crystal, symmetry, system, theory, remark, result, observed
intermetallic Ti2NbCu12, I4/m, -, r²SCAN, -, E_form -0.01 eV per atom, -
A15 PtV3, -, "Hf replacing vanadium (Hf_V), 16.7% Hf doping", HSE06, -, density of states N(E) averaged over approximately EF ± 0.4 eV 0.708 states/eV per atom, -
chalcopyrite InAgTe2, -, "P replacing Ag (P_Ag), 12.5% P doping", r²SCAN, -, calculated widest band gap in the vicinity of the Fermi level 0.246 eV; calculated E_LUMO − E_HOMO 0.086 eV, undoped InAgTe2 (I-42d): band gap = 0.96 eV
Mo3Pd13, Amm2, -, r²SCAN, -, a-axis lattice constant 7.659 Å; unit cell dimension b 7.908 Å; lattice parameter c 7.880 Å, -
TiNi3Zn2, P4/mmm, "(101) surface, 10.5 Å film", LDA, -, workfunction 3.99 eV, -
RhAs, -, "(100) film, about 11 Å thick, with P for the outermost As", r²SCAN, -, workfunction 5.22 eV, -
yttrium tungsten nitride (YWN3), Ama2, "(010) face, 21.7 Å slab", r²SCAN, -, surface energy σ 1.09 J/m², -
intermetallic Sc4Au3In, R-3m, -, HSE06, -, density of states N(E) averaged over approximately EF ± 0.2 eV 0.503 states/eV per atom, -
intermetallic Mn2Co8Al5In, P2/m, -, r²SCAN, -, density of states N(E) averaged over approximately EF ± 0.4 eV 0.559 states/eV per atom; spin polarization P close to the Fermi level 20.11 %; largest atomic spin magnetic moment 3.318 Bohr magnetons; mixing enthalpy with respect to R-3m MnCo4In3 and R-3m MnCo4Al3 35.44 meV atom⁻¹, -
cobalt nickel platinum selenide (Co3NiPt4Se16), P1, -, HSE06, doubtful: it includes the strain energy of another functional's geometry, E_form -0.39 eV per atom, -
intermetallic HfIr2Zn, Fm-3m, "(110) face, 11.0 Å slab", r²SCAN, -, surface energy σ 2.28 J/m², -
Ag3In, Pmmn, "(100) surface, 9.4 Å film", r2SCAN+rVV10, -, workfunction 4.50 eV, -
IrIn2, -, "(110) film, about 9 Å thick, with Zn for the outermost In", r²SCAN, -, workfunction 4.52 eV, -
vanadium tantalum carbide (VTaC2), P3, "neutral C interstitial (C_i), cell size N_atoms = 36", PBEsol, -, density of states N(E) averaged over approximately EF ± 0.4 eV 0.498 states/eV per atom, -
intermetallic LaYPd4Al2, P-6m2, "neutral antisite Y on the Pd sublattice (Y_Pd) (11-fold site), pure-element reservoirs, 32-atom supercell", r²SCAN, -, formation enthalpy 2.51 eV, -
CsAgPbF6, P312, "neutral F vacancy, 27-atom cell", HSE06, -, mean radial shift ⟨Δr⟩ of the defect's first neighbours (negative if inward) -0.237 Å; displacement d_max of the most displaced host atom 0.722 Å, -